Calculated properties

tetragonal NbRu6Si4W (space group I4/mmm), under uniaxial strain of -1% in the [001] direction / HISS / density of states within about 0.4 eV of the Fermi energy: 0.326 states/eV per atom
trigonal HgMg3Se3Te (space group P3m1) / GGA-PBEsol / volume per atom: 28.3 Å^3/atom
In2Al3P5 (space group I-4m2), at 1 GPa / HSE06 hybrid DFT / computed bandgap energy: 2.03 eV
monoclinic CuC4N2H4Cl2 (space group C2/m), external pressure of 1.5 GPa / r2SCANh / computed bandgap energy: 2.27 eV
trigonal BiCl6Tl (space group P312) / rVV10 / me*: 0.70 mₑ
monoclinic HfO4Sn (space group C2/c), biaxially strained by -0.75% in the (100) plane / r2SCAN meta-GGA / volume per atom: 11.2 Å^3/atom
FeIn3 (space group P42/mnm) / GGA-PBEsol (remark: without LO-TO splitting) / highest Γ-point phonon frequency: 266 cm⁻¹
trigonal Cu2GaO4Sc (space group P-3m1), biaxially strained by +1.5% in the (0001) plane / RS-DDH / computed smallest valence-to-conduction band gap at the same k-point: 3.458 eV
GaAlBAs3 (space group P3m1), at 7.5 GPa / WC / computed smallest valence-to-conduction band gap at the same k-point: 0.401 eV
YGaV2O8 (space group I-4) / r2SCAN meta-GGA / lowest optical phonon frequency at Γ (imaginary shown as negative): -83.91 cm⁻¹ / average ε∞: 5.356 / static refractive index n(0) averaged over directions: 2.314 / optical birefringence (extraordinary minus ordinary): -0.189
YHfB4 (space group P6/mmm), 2 + 2 superlattice / rMS-RPBEl / ΔEf: -0.81 eV/atom
tetragonal calcium metatantalate (space group P4/mmm) / DFT-LDA / volume per atom: 13.1 Å^3/atom [expt.: CaTa2O6 (Pnma): volume 12.41 Å³/atom (diffraction)]